First-principles data

Task: estimate the r2SCAN+rVV10 result for In2Te5(I) (Cc).
Answer: volume 35.2 Å³/atom
In the lab, In2Te5 (C2/c) shows a volume of 35.19 Å³/atom (diffraction).

Q: What does revTPSS give for Co at an interstitial site in monoclinic Zr2V2C3 (C2/m)?
A: The binding energy of one added Co atom is -2.31 eV, the volume that one added Co atom takes up is 10.9 Å³ and the change of the cell's net moment with one Co atom added is 0.00 μB.

Task: estimate the r²SCAN result for the neutral Mn vacancy in hexagonal MnPdAs (P-62m) (Mn-rich).
Answer: formation energy 0.44 eV

Q: What does r²SCAN give for orthorhombic Ge2SiS6(011) surface (Ibam)?
A: The surface energy is 0.31 J/m2.